Calculated properties

H_i in CaCeAlGeO6 in R3, no. 146 was studied in r2SCAN+U, where its volume that one added H atom takes up equals 7.7 Å³ and its change of the cell's net moment with one H atom added equals -3.98 μB. Within r²SCAN, AcSi in Cmcm is found to have a largest atomic moment of 0.14 μB, a magnetisation of 0.00 T and a size of the spin polarisation at Fermi level of 0.00 %. A (100) slab of Cu2NiGe in Pmmn, no. 59 (slab: large) was studied in the study of adsorption in BEEF-vdW (on RPBE's structures), where its spread of the adsorption energy of H over BEEF-vdW's ensemble equals 0.09 eV, its spread of the adsorption energy of S over BEEF-vdW's ensemble equals 0.15 eV and its spread of the adsorption energy of H less that of S over BEEF-vdW's ensemble equals 0.10 eV. Re2C in P63/mmc was studied in r²SCAN, where its density equals 18.48 g/cm³, its energy above competing phases equals -30 meV/atom, its cohesive energy equals 7.65 eV/atom and its states at Fermi level equals 0.24 per eV per atom. A (20-21) slab of TiW4C5 in P63/mmc, no. 194 was studied in r²SCAN, where its surface energy equals 3.6 J/m². RbCa23BiZr3O32 in Cm was studied in r2SCAN0, where its formation energy equals -3.1 eV per atom. KZnSiO2(BO3) in P65, no. 170 (spin-paired calculation) was studied in r²SCAN, where its formation energy equals -2.4 eV per atom. Sr3Ga2O5Cl2 in I4/mmm, no. 139 was studied in HSE, where its volume equals 16 Å³ per atom. When Sr3Ga2O5Cl2 (P21) is measured, the volume is 18.25 Å³/atom (diffraction). HfSnN2 in R3m was studied in HSE, where its theoretical least direct gap equals 2.33 eV. Within r²SCAN, FeHfN2 in P3m1, no. 156 is found to have a formation energy of -1.1 eV per atom. BiTi2O4 in C2/m, no. 12 was studied in r²SCAN, where its bulk modulus equals 36 GPa. Within r²SCAN, interstitial H in ScTa5C6 in C2/m is found to have a binding energy of one added H atom of -1.71 eV, a volume that one added H atom takes up of 3.2 Å³ and a change of the cell's net moment with one H atom added of 0.00 μB. Within r2SCAN+rVV10, scheelite-type sodium rhenate(VII) is found to have a density of 5.68 g/cm³, an energy above competing phases of -192 meV/atom and a cohesive energy of 5.42 eV/atom. As measured, NaReO4 (I41/a) has a density of 5.39 g/cm³ (298 K). Within r2SCAN+rVV10, Sc2Hf5S13 in R3, no. 146 is found to have a density of 5.20 g/cm³, an energy above competing phases of 20 meV/atom and a cohesive energy of 5.98 eV/atom. Li6LaSb3 in R-3m, no. 166 was studied in G₀W₀@r2SCAN (with r2SCAN's spin-orbit coupling added), where its theoretical least direct gap by G0W0 with spin-orbit coupling equals 1.28 eV and its theoretical excess of the least direct gap over the band gap by G0W0 with spin-orbit coupling equals 0.77 eV. Within r2SCAN+rVV10, against HSE06's band edges, Li_Be in MgZnBeTe3 in Cc, no. 9 (remark: with a trapped carrier that spread in a larger cell) is found to have a dopant acceptor level above the valence-band top of 0.20 eV and a defect's deepest level, from the nearer band edge of 0.20 eV. FeAsO3 in C2/m, no. 12 was studied in r2SCAN+U, where its net magnetic moment equals 0.0 μB per atom. SbTe2 in C2/m, no. 12 was studied in r2SCAN+rVV10, where its formation energy equals -0.1 eV per atom. Pr2ScGaO6 in P21/c, no. 14 was studied in r²SCAN (remark: 4f moments left out), where its net magnetic moment equals 0.0 μB per atom. MgSb2Te4 in Fd-3m, no. 227 was studied in r2SCAN+rVV10, where its volume equals 35 Å³ per atom. Within HSE, ZnIn2GeN4 in P-4 is found to have a theoretical band gap of 1.1 eV. Zr3AsN3 in P-31m was studied in r²SCAN, where its shear modulus equals 56 GPa and its Young's modulus equals 148 GPa. Within r2SCAN+rVV10, MoSi2N4 in P63/mmc, no. 194 is found to have a formation energy of -1.2 eV per atom. Within r2SCAN+U, monoclinic WO2 in P21/c is found to have a density of 10.56 g/cm³. Experiment gives WO2 (P21/c) a density of 10.82 g/cm³ (MoO2 type, monoclinic, X-ray).